{"formula": "CaPbTi2O6", "sg": "Pc, #7", "xc": "r2SCAN+rVV10", "mean atomic volume [Å³ per atom]": 11.7}
{"formula": "Li3Al5", "sg": "Cmmm, #65", "xc": "r2SCAN", "magnetic moment per atom [μB/atom]": 0.00}
{"formula": "AgC4N3", "sg": "P21/m", "xc": "r2SCAN", "high-frequency dielectric constant": 3.36}
{"formula": "BiPO4", "sg": "I41/amd, #141", "xc": "r2SCAN+rVV10", "density [g/cm³]": 6.50, "decomposition energy (negative if stable) [meV per atom]": 39, "cohesive energy (E_coh) [eV atom⁻¹]": 5.03, "measured": "BiPO4 (P21/m): density = 6.323 g/cm³"}
{"formula": "RbMgSb", "sg": "P63/mmc, #194", "case": "temperature: 300", "xc": "PET-MAD, anharmonic (SCPH), on a structure that the potential relaxed and DFT didn't", "static frequency of the softest supercell mode at 300 K from SCPH with an MLIP [cm-1]": 26, "static frequency of the softest cell-doubling mode at 300 K (SCPH, machine-learned potential) [cm-1]": 26, "anharmonicity measure σ^A at 300 K (SCPH, MLIP)": 0.25, "MLIP-based SCPH lattice vibrational free energy at 300 K [meV per atom]": -54.2, "dynamical stabilization temperature (SCPH, machine-learned potential) [K]": 0.0}
{"formula": "K2HfS2F2", "sg": "Pbam, #55", "xc": "r2SCAN+rVV10", "mean atomic volume [Å³ per atom]": 21.5}
{"formula": "YCuS2", "sg": "P212121, #19", "xc": "r2SCAN, averaged at 300 K", "average hole effective mass [m0]": 1.43}
{"formula": "TmAgZn", "sg": "Pnma, #62", "xc": "r2SCAN", "formation energy [eV atom⁻¹]": -0.35}
{"formula": "LiGe2O3(OH)3", "sg": "Cm, #8", "xc": "r2SCAN+rVV10", "computed E_g (direct) [eV]": 5.06}
{"formula": "NaC2O2", "sg": "P21/c, #14", "xc": "r2SCAN+rVV10", "magnetic moment per atom [μB/atom]": 0.00}
{"formula": "Heusler ScCu2Ga", "sg": "Fm-3m, #225", "xc": "r2SCAN", "mean atomic volume [Å³ per atom]": 14.4, "measured": "volume = 14.59 Å³/atom (diffraction)"}
{"formula": "Si2B3ON5", "sg": "Cm, #8", "xc": "DD-r2SCANH", "computed band-gap energy [eV]": 7.11}
{"formula": "Zr2O3(CNO)2", "sg": "P-1, #2", "xc": "r2SCAN+rVV10", "density [g/cm³]": 2.96, "decomposition energy (negative if stable) [meV per atom]": 798, "cohesive energy (E_coh) [eV atom⁻¹]": 6.13}
{"formula": "Na2WO4", "sg": "C2/c", "xc": "r2SCAN+rVV10", "formation energy [eV atom⁻¹]": -2.33, "measured": "Na2WO4 (Fd-3m): formation enthalpy = -370.2 kcal/mol (298 K)"}
{"formula": "KNi2In9", "sg": "P6/mmm, #191", "xc": "r2SCAN", "flat-surface absorptance averaged over the solar spectrum [%]": 32, "plasmonic figure of merit −ε′/ε″ at 633 nm": 0.53, "reflectance at 633 nm [%]": 69, "T_vis (daylight, 10 nm thick film) [%]": 17, "absolute reflectance anisotropy between polarizations at 633 nm [points]": 15, "average interband ε_2 from 800 to 2500 nm": 50.9}
{"formula": "Sc2CN", "sg": "R-3m, #166", "xc": "r2SCAN", "remark": "the magnetic order is undecided", "magnetic moment per atom [μB/atom]": 0.08}